Simulation summary

crystal, space group, system, method, remark, result, measured
D019 Fe₃Sn, "P6₃/mmc, hexagonal", +0.5% axial strain in the [11̄00] direction, r²SCAN, -, volume 14.2 Å³/atom, unstrained Fe3Sn (P63/mmc): volume = 13.98 Å³/atom (diffraction)
MgRuPdIn, F-43m, -2.4% biaxial strain in the (111) plane, HSE, without LO-TO splitting, highest zone-center phonon 306 cm-1, -
Al₃NPAs, "Imm2, orthorhombic", under 5 GPa, r²SCAN, -, lowest optical phonon at the zone centre (negative if imaginary) 104.8 cm⁻¹; mean lattice thermal conductivity at 300 K 29.39 W/(m K); mean lattice thermal conductivity at 300 K with a single isotope of each element 29.39 W/(m K), -
Ag₄Au₂TaNbS₈, "P4̄m2, tetragonal", "(001) biaxial strain, ε = -1%", SevenNet-0+D3(BJ) (machine-learned potential), -, volume 25.6 Å³/atom, -
Cs₂Y₂MgZnSe₆, "Amm2, orthorhombic", -, vdW-DF3-opt2, -, formation energy -1.55 eV/atom, -
GaN, -, -, DD-r2SCANH, -, calculated band gap 3.69 eV, "band gap = 3.39 eV (wurtzite, 298 K)"
MgCd₂Zn₂Te₅, "Imm2, orthorhombic", -, LDA, -, electron effective mass 0.09 m_e, -
CdZn₃S₂Se₂, "Cmm2, orthorhombic", -, GGA-PBEsol, -, volume 22.1 Å³/atom, -